Q: What does DFT-r2SCAN give for CsLa3Ir3Si10 in Cmcm?
A: The atomic volume is 20.2 Å3/atom.

Task: estimate the r2SCAN+U result for MoO6Te in P2_1/c.
Answer: atomic volume 12.2 Å3/atom

Q: What does r2SCAN+U+rVV10 give for Cu3O4 in C2/m?
A: The atomic volume is 11.7 Å3/atom.

Q: What does DFT-r2SCAN give for Al6Co2CuNi in P3m1?
A: The atomic volume is 13.7 Å3/atom.

Task: estimate the DFT-r2SCAN result for La2Ce3N6 in C2/m.
Answer: atomic volume 18.5 Å3/atom

Q: What does r2SCAN+rVV10 give for Cs2HgSe4Sn in P-1?
A: The atomic volume is 36.1 Å3/atom.

Q: What does DFT-r2SCAN give for Hf3Si2N6 in R-3m?
A: The atomic volume is 10.7 Å3/atom.

Q: What does r2SCAN+rVV10 give for As2Ba8Se5 in I4/mmm?
A: The atomic volume is 39.0 Å3/atom.

Task: estimate the DFT-r2SCAN result for LiSc7Zn8 in Pm-3m.
Answer: atomic volume 18.1 Å3/atom

Task: estimate the DFT-r2SCAN result for Ag4Ga3O8Zn in R-3m.
Answer: atomic volume 12.0 Å3/atom

Q: What does DFT-r2SCAN give for KHgF3 in Pnma?
A: The atomic volume is 17.2 Å3/atom.
Experimentally, KHgF3 (Cmmm) has a volume of 17.15 Å³/atom (diffraction).

Q: What does DFT-r2SCAN give for Al2AsP in Pmc2_1?
A: The atomic volume is 21.6 Å3/atom.

Q: What does DFT-r2SCAN give for Cu2HgO4 in Pbcm?
A: The atomic volume is 11.5 Å3/atom.

Q: What does r2SCAN+rVV10 give for Ru2SnZn in P6_3/mmc?
A: The atomic volume is 16.2 Å3/atom.

Q: What does r2SCAN+rVV10 give for Bi17GdSSe18Te17 in Cm?
A: The atomic volume is 32.1 Å3/atom.

Task: estimate the DFT-r2SCAN result for BNb2 in I4/mcm.
Answer: atomic volume 13.7 Å3/atom

Task: estimate the r2SCAN+rVV10 result for Bi3Th5 in P6_3/mcm.
Answer: atomic volume 31.8 Å3/atom

Task: estimate the DFT-r2SCAN result for Ta10Ir2Ga3 in Pnnm.
Answer: atomic volume 16.6 Å3/atom

Task: estimate the DFT-r2SCAN result for CaO4RaSi in Pnma.
Answer: atomic volume 15.3 Å3/atom

Q: What does DFT-r2SCAN give for Ca4Sb3 in I-43d?
A: The atomic volume is 30.4 Å3/atom.

Q: What does r2SCAN+U give for titanium(IV) oxide in C2/m?
A: The atomic volume is 11.8 Å3/atom.
Experiment gives TiO2 (P42/mnm) a volume of 10.40 Å³/atom (diffraction).

Task: estimate the r2SCAN+rVV10 result for AuRb3 in Cmcm.
Answer: atomic volume 53.6 Å3/atom

Q: What does DFT-HSE06 give for KCuHfS3 in Cmcm?
A: The atomic volume is 21.6 Å3/atom.

Q: What does r2SCAN+rVV10 give for As11Bi5O23 in P1?
A: The atomic volume is 15.5 Å3/atom.